Calculated properties

formula; space group; case; functional; remark; result; measured
ScGeTe; P4/nmm; (100) surface, 5.7 Å film; r2SCAN; doubtful; average DOS within approximately ±0.2 eV of the Fermi level 0.584 states/eV per atom; -
AuPtB₂; F222, no. 22; -; MVS; -; "reflectivity at 589 nm 34.02 %; index of refraction at 589 nm 2.052; index of refraction at 193 nm 1.675; optical constant k at λ = 193 nm 1.931"; -
PtCaAs; P6̄m2, no. 187; -; PET-MAD-S 1.6 (machine-learned potential); -; cell volume per atom 21.5 A^3/atom; -
Hg4AgPd4; I4/mmm; -; OFR2; -; average DOS within approximately ±0.4 eV of the Fermi level 0.313 states/eV per atom; -
YNi2Sb2; -; (100) film, about 9 Å thick (on the ordered crystal's own axes), with Cu for the outermost Ni; HSE06; -; calculated E_gap 0.00 eV; -
VTi; P4/nmm, no. 129; hafnium atom occupying a titanium lattice site, substitution level 1/16; LDA; doubtful: it includes the strain energy of another functional's geometry; substitution energy E_sub 0.15 eV; -
orthorhombic RuB₂; -; -; LDA; -; cell volume per atom 8.7 A^3/atom; volume 8.97 Å³/atom (diffraction)
Co; -; (0001) film, about 10 Å thick, with Rh for the outermost Co; MS1; -; E_vac − EF 5.13 eV; -
Pt₃CoFe₄; C2/m, no. 12; copper atom occupying a platinum lattice site (next to 4 Co and 8 Fe), substitution level 1/12; r2SCAN; doubtful: the cells may differ in a second way, such as a distortion that only some of them made, so their differences needn't come from the stated change; "average DOS within approximately ±0.4 eV of the Fermi level 0.580 states/eV per atom; DOS spin polarization near EF -56.30 %; total magnetic moment per cell 60.78 Bohr magnetons; largest on-site spin moment 3.286 Bohr magnetons"; -
Co₉WNb₂; R3m, no. 160; neutral missing cobalt atom (site 3 of 3), 36 atoms/cell; r2SCAN; -; "mean radial displacement of the defect's first coordination shell (positive outward) -0.019 Å; maximum atomic displacement in the host lattice 0.118 Å"; -
Al₆GaScN₈; Pm, no. 6; neutral gallium antisite on the aluminum site (site 2 of 6), 32-atom cell, chemical potentials of the pure elements; PET-OMat-S (machine-learned potential); -; defect formation enthalpy ΔHf 1.87 eV; -
Al₈As₃PSb₄; C2, no. 5; -; PBEsol; doubtful; electron band mass 0.32 m_e; -